| Crystal | Symmetry | Case | expt. | Functional | Remark | Volume per atom [Å³/atom] |
|---|---|---|---|---|---|---|
| orthorhombic HgCd3Te4 | Fmm2, orthorhombic | +1.5% [110] uniaxial strain | - | PBEsol | doubtful: it relaxed to a cell whose proportions differ from the given one's by over 8% | 34 |
| tetragonal AlGaS2 | I4/mcm, tetragonal | - | - | MACE-MPA-0 (machine-learned potential) | - | 21 |
| Li2WF6 | P-31c | - | - | PBEsol | - | 11 |
| SrBF5 | Pmn21 | - | - | WC | - | 12 |
| tetragonal Pd7W | I4/mmm, tetragonal | - | - | vdW-DF3-opt1 | - | 15 |
| trigonal GeSi3C3Sn | P3m1, trigonal | -3% [0001] uniaxial strain | - | GFN1-xTB (tight binding) | - | 14 |
| cubic CdSe | F-43m, cubic | - | CdSe (P63mc): volume 28.05 Å³/atom (diffraction) | rev-vdW-DF2 | - | 29 |
| tetragonal In2AgMnTe4 | I-42m, tetragonal | -3% equibiaxial strain in (001) | - | PET-OMat-S (machine-learned potential) | - | 35 |
| Hf2ZrTaW4Si4 | Amm2 | - | - | MS-B86bl | - | 16 |
| orthorhombic TaK3Se3Te | Cmc21, orthorhombic | - | - | r2SCAN | - | 35 |
| CuGa2Te4 | I-42m | started as I-42m | - | HSE06 | - | 29 |
| orthorhombic AgNaSc2Te4 | Ima2, orthorhombic | - | - | PET-MAD-S 1.6 (machine-learned potential) | - | 28 |
| tetragonal AgSrTeBr | P4/nmm, tetragonal | - | - | r2SCAN | - | 29 |
| tetragonal CsHBr2 | I4/mcm, tetragonal | - | - | HSE06 | - | 36 |
| orthorhombic MgB4 | Pnma, orthorhombic | -1.2% equibiaxial strain in (100) | unstrained MgB4 (Pnma): volume 9.04 Å³/atom (diffraction) | HSE06 | - | 9 |
| cassiterite (SnO2) | - | - | volume 11.91 Å³/atom (diffraction) | PBEsol | - | 12 |
| rhombohedral In4Al3P4Bi3 | R3m, rhombohedral | - | - | MACE-MPA-0 (machine-learned potential) | - | 29 |
| tetragonal AgCo | P4/nmm, tetragonal | - | - | EAM (force field) | - | 14 |
| SrAg4Zn | P-6m2 | +1% biaxial strain in the (0001) plane | - | PBEsol | - | 21 |
| MgCd2Zn2O5 | Cm | - | - | PET-OMat-S (machine-learned potential) | - | 14 |
| rock-salt YN | Fm-3m | - | volume 14.50 Å³/atom (diffraction) | SOGGA | - | 14 |
| CuCr2S4 | I41/amd | +2% biaxial strain in the (001) plane | unstrained CuCr2S4 (Fd-3m): volume 16.91 Å³/atom (diffraction) | PBEsol | - | 17 |
| trigonal Al6Se5S | P3m1, trigonal | pressurized to 0.5 GPa | - | PET-OMat-S+D3(BJ) (machine-learned potential) | - | 24 |
| stannite SnZnAg2S4 | - | pressurized to 3 GPa | - | vdW-DF2 | - | 24 |